Calculated properties

r2SCAN+rVV10 predicts that NbSe$_{2}$Te$_{2}$W (P3m1, no. 156) (under biaxial strain of +1% in the (0001) plane) has a strain energy of 2.414 meV/atom and a mean in-plane stress σ$_{∥}$ (positive = tensile) of 1.680 GPa.
vdW-DF3-opt2 predicts that ZnSiBiSb (I212121) has an atomic volume of 29 Å^3/atom.
rMGGAC gives MoAu2 (P6/mmm) an electronic DOS in a window of about ±0.2 eV centered on the Fermi energy of 0.806 states/eV per atom, an average band velocity magnitude at E$_{F}$ of 3.600 10⁵ m/s, a degree of spin polarisation around E$_{F}$ of 65.22 % and a maximum local spin moment of 0.827 Bohr magnetons.
SevenNet-l3i5 (machine-learned potential) gives Pt5Ag (Cmmm) a formation enthalpy of 0.0 eV atom⁻¹.
HSE06 hybrid DFT gives AuTi$_{2}$V (P4$_{2}$/mmc, no. 131) a calculated VBM–CBM gap of 0.0 eV.
DFT (PBEsol) predicts that AlCaPt$_{2}$Si (P4/nmm, no. 129) (remark: doubtful) has an E$_{VRH}$ of 53.82 GPa, a transverse sound velocity v$_{t}$ of the polycrystalline aggregate of 1.436 km s⁻¹ and a Debye temperature from elastic constants of 186.6 K.
DFT (PBEsol) predicts that Co$_{3}$MnNi$_{2}$Pt$_{2}$ (P$\bar{4}$m2, no. 115) (pressure: 4 GPa) has a magnetization M of 1.3 μB per atom.
DFT-LDA predicts that LuNiGa2 (Cmcm) (remark: doubtful: it includes the strain energy of another functional's geometry) has a formation enthalpy of -0.7 eV atom⁻¹.
r2SCAN meta-GGA gives La2Au3Al4Ge (P-4m2) (-2% uniaxial strain along [100]) a c-axis lattice parameter of 10.48 angstrom, a mass density of 8.484 g/cm3, an average nearest-neighbour interatomic distance of 2.710 angstrom, a shortest Au–X distance (X in the first shell) of 2.503 angstrom, a first-shell Au bond distance (max.) of 2.616 angstrom and an average lateral strain of 0.654 %.
SevenNet-0 (machine-learned potential) gives MoPdSe$_{4}$ (P2$_{1}$/c, no. 14) an atomic volume of 20 Å^3/atom.
DFT (PBEsol) predicts that Cl$_{4}$CuLi$_{3}$ (R3m, no. 160) has a conduction-band effective mass of 0.43 m_0.
r2SCAN meta-GGA gives layered CrLiO$_{2}$ (+1.6% [0001] uniaxial strain) (remark: not the ground state) an atomic volume of 9 Å^3/atom. When unstrained CrLiO2 (R-3m) is measured, the volume is 8.76 Å³/atom (diffraction).
r2SCAN meta-GGA gives AlBa$_{2}$O$_{4}$ (I4/mmm, no. 139) a mass density of 5.927 g/cm3, an average nearest-neighbour interatomic distance of 2.162 angstrom, a lattice parameter a of 3.942 angstrom, a c-axis lattice parameter of 13.18 angstrom and a mean distance between the aluminum site and the 6 closest atoms of 1.952 angstrom.
TPSSh gives AlCuO$_{5}$Sc$_{2}$ (P3m1, no. 156) a calculated VBM–CBM gap of 0.9 eV.
PBEsol+D3(BJ) predicts that Li$_{2}$MgPbS$_{4}$ (I$\bar{4}$2m, no. 121) has a conduction-band effective mass of 0.28 m_0.
DFT (PBEsol) predicts that S$_{4}$Sc$_{3}$ (I$\bar{4}$3d, no. 220) (remark: without LO-TO splitting) has an ω$_{max}$(Γ) of 315 1/cm.
BLYP gives CuAg5As2S8 (C2) (at 0.5 GPa) a calculated min. direct gap of 0.526 eV.
rev-vdW-DF2 predicts that InOBr (Pmmn) has a bulk elastic modulus of 34 GPa.
HSE06 hybrid DFT predicts that BaFSi (R$\bar{3}$m, no. 166) has a calculated VBM–CBM gap of 0.4 eV.
DFT-LDA gives C$_{6}$H$_{4}$ClNO$_{2}$ (P$\bar{1}$, no. 2) (pressure: 4.5 GPa) a conduction-band effective mass of 1.10 m_0.
DFT-LDA gives VPt2S2Se4 (P-3m1) (spins ferromagnetic) a calculated VBM–CBM gap of 0.0 eV.
DFT (PBEsol) gives AgCl$_{6}$RbSi (P312, no. 149) (remark: without LO-TO splitting) an ω$_{max}$(Γ) of 404 1/cm.
evGW0@PBEsol gives Cu2ZnSiS4 (Pc) (-4.5% biaxial strain in the (001) plane) a calculated VBM–CBM gap of 2.6 eV. Measurements on unstrained Cu2ZnSiS4 (α, orthorhombic) find a band gap of 3.04 eV.
r2SCAN meta-GGA predicts that Ag$_{2}$GeMgSe$_{4}$ (Ama2, no. 40) has a mass density of 5.010 g/cm3, an average nearest-neighbour interatomic distance of 2.479 angstrom, a lattice parameter a of 8.902 angstrom, a lattice constant b of 8.372 angstrom and a c-axis lattice parameter of 11.18 angstrom.